Computed values

As measured, bulk Li2IrO3 (C2/m) has a band gap of 0.34 eV (optical conductivity onset).
Task: estimate the r2SCAN+rVV10 result for the (010) surface of alpha-Li2IrO3 [C2/m] (8.4 Å film).
Answer: calculated direct gap Eg,dir 0.230 eV

Q: What does HSE12s give for TiTa₂Mo₆ [P-31m]?
A: The N(E) within ~0.2 eV of EF is 0.554 states/eV per atom.

Q: What does DFT-PBEsol give for CoNiAs [P-62m]?
A: The calculated band gap Eg is 0.0 eV.

Q: What does DFT-PBEsol give for CaPtO3 [P6322]?
A: The relative permittivity εr (electronic contribution, averaged over directions) is 4.882 and the direction-averaged n(0) is 2.210.

Task: estimate the DFT-PBEsol result for an YFe₂GeP(100) slab [I4mm] (3.9 Å film).
Answer: ⟨dNN⟩ 2.334 angstrom, vertical distance between the film's topmost and bottommost nuclei 3.379 angstrom and shortest interatomic distance 2.226 angstrom

Q: What does MACE-MPA-0 (machine-learned potential) give for Pb4Zn3SnSe4Te4 [C2/m] (remark: doubtful: the cell and its end members may not have kept one structure)?
A: The alloy formation enthalpy from the P2/m parent compounds PbSnSeTe and PbZnSeTe is 14.46 meV per atom.

Q: What does DFT-r2SCAN give for Rb₂Cd₂OSe₂ [P-1]?
A: The volume per atom is 27 A^3/atom.

Task: estimate the r2SCAN+rVV10 result for Ga incorporated on the Mn sublattice (Ga_Mn) (8-fold site) in La₃Mn₂Sb₃O₁₄ [R-3m] (1 in 4).
Answer: net spin magnetic moment per cell 15.93 μB and maximum local spin moment 4.392 μB

Task: estimate the DFT-PBEsol result for Sn incorporated on the Al sublattice (Sn_Al) in Ti₆RuAlC₄ [P-6m2] (1 in 4).
Answer: substitution energy -0.6 eV

Task: estimate the DFT-PBEsol result for neutral antisite Au on the Ag sublattice (Au_Ag) in Au₅AgSb [P4/mmm] (28-atom cell, from the pure elements).
Answer: E_form 0.1 eV

Task: estimate the DFT-PBEsol result for Pt₃PdCo₂Si₆ [Pmm2].
Answer: calculated band gap Eg 0.0 eV

Q: What does DFT-r2SCAN give for Ru4FeIr4 [I4/mmm]?
A: The N(E) within ~0.2 eV of EF is 0.962 states/eV per atom, the near-EF spin polarization is -17.23 % and the maximum local spin moment is 3.005 μB.